{"compound": "Cd1 H6 Pb2", "space_group": "No. 139", "method": "HSE06 hybrid DFT", "remark": "doubtful: it includes the strain energy of another functional's geometry", "heat of formation [eV atom⁻¹]": 0.47}
{"compound": "Co1 Pd4 Zn1", "space_group": "No. 123", "method": "rVV10", "magnetic moment [μ_B/atom]": 0.45}
{"compound": "Ta₂GaC MAX phase", "space_group": "No. 194", "system": "-2% biaxial strain in the (0001) plane", "method": "PET-MAD-S 1.6 (machine-learned potential)", "atomic volume [Å3/atom]": 13.8}
{"compound": "FeNiGa2", "space_group": "P4/mmm", "method": "v2-sregTM", "DOS within ~0.2 eV of EF [states/eV per atom]": 0.460, "average vF [10⁵ m/s]": 3.428}
{"compound": "iron trigallide (FeGa₃)", "space_group": "No. 136", "method": "r2SCAN meta-GGA", "atomic volume [Å3/atom]": 15.5, "measured": "volume 16.07 Å³/atom (diffraction)"}
{"compound": "O12 Sm6 Ta1", "space_group": "No. 148", "method": "DFT (PBEsol)", "highest spin magnetic moment among all atomic sites [Bohr magnetons]": 4.921}
{"compound": "As2 Ba1 O8 V1", "space_group": "No. 12", "system": "at 5 GPa", "method": "PBEsol+DMFT", "largest paramagnetic-state d-shell local moment at long times [Bohr magnetons]": 0.982, "largest instantaneous d-shell magnetic moment [Bohr magnetons]": 1.525}
{"compound": "yttrium pyrosilicate (Y₂Si₂O₇)", "space_group": "No. 227", "system": "+1% uniaxial strain along [110]", "method": "optB88-vdW", "calculated minimum vertical band gap [eV]": 5.020}
{"compound": "Cd1 S3 Se2 Zn4", "space_group": "No. 160", "method": "PET-MAD-S 1.6 (machine-learned potential)", "remark": "without LO-TO splitting", "highest phonon wavenumber at q = 0 (without LO–TO splitting) [cm-1]": 286}
{"compound": "AlSbSe", "space_group": "P21/m", "method": "rev-vdW-DF2", "electron band mass [m_0]": 0.62}
{"compound": "Pb1 Se2 Zn1", "space_group": "No. 123", "method": "DFT (PBEsol)", "heat of formation [eV atom⁻¹]": -0.09}
{"compound": "gallium (Ga)", "space_group": "No. 166", "method": "DFT-LDA", "remark": "doubtful", "average vF [10⁵ m/s]": 12.44}
{"compound": "Au1 F6 Ru1", "space_group": "No. 148", "method": "HSE06 hybrid DFT", "magnetic moment [μ_B/atom]": 0.38}
{"compound": "Mo2 Se6 Ti1", "space_group": "No. 162", "method": "HSE06 hybrid DFT", "calculated bandgap energy [eV]": 0.00}
{"compound": "Al1 In1 O4 Zn1", "space_group": "No. 160", "system": "on the lattice of InGaZnO4", "method": "DFT-LDA", "calculated bandgap energy [eV]": 1.69}
{"compound": "Bi1 O4 Sc1", "space_group": "No. 65", "method": "GW (G0W0@HSE06)", "calculated minimum vertical band gap [eV]": 2.415, "median optical transition energy E_med [eV]": 8.850}